[r2SCAN] Ag2ZnSnTe4 (space group I-42m): volume = 32.2 A^3/atom
[r2SCAN] PtPb2O6 (space group P42/mnm): volume = 13.0 A^3/atom
[r2SCAN] NaBa3Ti5Ta3O21 (space group Cmc21): volume = 12.8 A^3/atom
[r2SCAN] Li2Cu2Si (space group R-3m): volume = 12.2 A^3/atom
[r2SCAN] LiH2PO3 (space group Pna21): volume = 10.2 A^3/atom
[r2SCAN] In2O3 (space group Pbcn): volume = 12.3 A^3/atom [expt.: In2O3 (R-3c): volume = 12.61 Å³/atom (diffraction)]
[r2SCAN] Mg10BaLi2 (space group Fmmm): volume = 25.0 A^3/atom
[r²SCANh] Ga2CaS4 (space group Fddd): volume = 22.0 A^3/atom [expt.: Ga2CaS4 (P21/c): volume = 22.55 Å³/atom (270 K, diffraction)]